BaCuTeF (P4/nmm): theory against experiment

Lattice constant c
- calculated, B3LYP: 9.714 Å
- calculated, RPBE: 9.72 Å
- calculated, vdW-DF3-opt2: 9.252 Å
- calculated, r2SCAN+rVV10: 9.288 Å
- calculated, LAK: 9.595 Å
- calculated, PBE0: 9.485 Å
- calculated, DFT-PBEsol: 9.262 Å
- calculated, DFT-PBE: 9.516 Å
- calculated, HSEsol: 9.301 Å
- calculated, DFT (r2SCAN): 9.415 Å
- calculated, DFT (LDA): 9.108 Å
- calculated, AM05: 9.358 Å
- calculated, r2SCAN-L: 9.403 Å
- calculated, hybrid DFT (HSE06): 9.505 Å
- experiment: 9.371 Å (cell quoted from ICSD entry 245624)

Band gap
- calculated, DFT (r2SCAN): 1.23 eV
- calculated, DD-r2SCANH with spin-orbit coupling, on the r2SCAN structure: 2.07 eV
- calculated, BEEF-vdW: 1.13 eV
- calculated, mTASK, on the r2SCAN structure: 1.75 eV
- calculated, PBE0: 2.58 eV
- calculated, DFT-PBE: 0.99 eV
- calculated, r2SCANh, on the r2SCAN structure: 1.87 eV
- calculated, TASK, on the r2SCAN structure: 1.71 eV
- calculated, r2SCAN-L: 1.17 eV
- calculated, RPBE: 0.90 eV
- calculated, SCAN: 1.07 eV
- calculated, DFT (LDA): 0.77 eV
- calculated, LC-ωPBE, on the r2SCAN structure: 6.23 eV
- calculated, DFT-PBEsol: 0.86 eV
- experiment: 2.3 eV (P4/nmm, 298 K, bulk)

Lattice constant a
- calculated, SCAN: 4.396 Å
- calculated, AM05: 4.369 Å
- calculated, r2SCANh: 4.422 Å
- calculated, DFT (LDA): 4.32 Å
- calculated, LAK: 4.481 Å
- calculated, DFT-PBE: 4.434 Å
- calculated, DFT (r2SCAN): 4.419 Å
- calculated, DFT-PBEsol: 4.362 Å
- calculated, optB88-vdW: 4.447 Å
- calculated, PBE0: 4.427 Å
- calculated, rev-vdW-DF2: 4.423 Å
- calculated, vdW-DF2: 4.585 Å
- calculated, RPBE: 4.501 Å
- calculated, hybrid DFT (HSE06): 4.426 Å
- experiment: 4.43 Å (cell quoted from ICSD entry 245624)